formula, symmetry, case, experimental value, theory, result
Ti3W3Al2, R32, -, -, EAM (force field), isotropic shear modulus μ (Hill approximation) 62.30 GPa; modulus of elasticity (Hill average) 167.5 GPa; stiffness matrix element C11 245.5 GPa; stiffness matrix element C12 121.6 GPa; stiffness matrix element C13 156.6 GPa; stiffness matrix element C33 266.5 GPa
Nb4Al2CN, P-3m1, -, -, DFT-r2SCAN, D(E) averaged from about 0.2 eV below to about 0.2 eV above E_F 0.310 states/eV per atom; isotropic shear modulus μ (Hill approximation) 117.1 GPa; modulus of elasticity (Hill average) 293.2 GPa; stiffness matrix element C11 328.2 GPa; stiffness matrix element C12 128.5 GPa; stiffness matrix element C13 131.8 GPa
L12 AuCu3, Pm-3m, at 12 GPa, AuCu3 (Pm-3m) at ambient pressure: volume = 13.08 Å³/atom (diffraction), DFT-PBEsol, volume 12.0 Å^3/atom
defect chalcopyrite mercury gallium telluride, -, -, -, DFT-PBEsol, calculated electronic band gap 0.72 eV
KYTe2, R-3m, -, -, LAK, directionally averaged hole effective mass (harmonic mean) 0.397 m_0
TaRhAl2, P4/mmm, on the lattice of TaRhCo2, -, RPBE, calculated electronic band gap 0.00 eV
InAl2NAs2, I-4m2, +1% biaxial strain in the (001) plane, -, DFT-r2SCAN, E(ε) − E(0) 1.603 meV/atom; average of the two in-plane principal stresses (tension taken as positive) 1.378 GPa
GaAlN2, R3m, -, -, rSCAN, directionally averaged hole effective mass (harmonic mean) 0.523 m_0